First-principles data

At the LDA level, an ultrathin sheet of Bi3Sb3SeS2Te6 (in-plane strain: -0.8%, biaxial) (remark: doubtful) shows an E_vac − E_VBM of 5.07 eV.
As measured, TiO2 (Pbcn) has a band gap of 3.18 eV (powder, nanostructure, valence-loss EELS and UV-VIS diffuse reflectance). According to r²SCAN, titanium(IV) oxide-II in No. 60 (under 6 GPa pressure) has a theoretical energy gap of 3.13 eV.
In the lab, unstrained ZnSe (zincblende, F-43m) shows a bulk modulus of 62 GPa (ultrasonic). According to r²SCAN, ZnSe (zinc monoselenide) in No. 216 (fixed ZnS cell) has a bulk elastic modulus of 121 GPa.
According to PBE+D3(BJ), Hf3VS8 in No. 10 ([010] axis strained uniaxially by +1%) has a net spin moment of 0.08 μB per atom.
According to PBEsol, Li2Sn2O5 in No. 37 (ε = +1.5% along [010], all other strain components zero) has an elastic strain energy of 0.833 meV per atom and a uniaxial tensile stress (negative in compression) of 1.598 GPa.
At the r²SCAN level, LaMn3Si2 in P6/mmm (no spin) shows an electronic DOS in a window of about ±0.4 eV centered on the Fermi energy of 1.446 states/eV per atom.
According to PBEsol, Ag4In in P-6m2 has a lattice parameter a of 2.987 Å, a c lattice constant of 23.17 Å, a theoretical density of 10.13 g/cm^3, a mean nearest-neighbour (NN) spacing of 2.876 Å, a min. Ag–1NN distance of 2.841 Å and a first-shell Ag bond distance (max.) of 2.987 Å.
According to r²SCAN, Ga3ScO6 in R3 (on the lattice of Ga3AlO6) has a theoretical smallest valence-to-conduction band gap at the same k-point of 4.662 eV.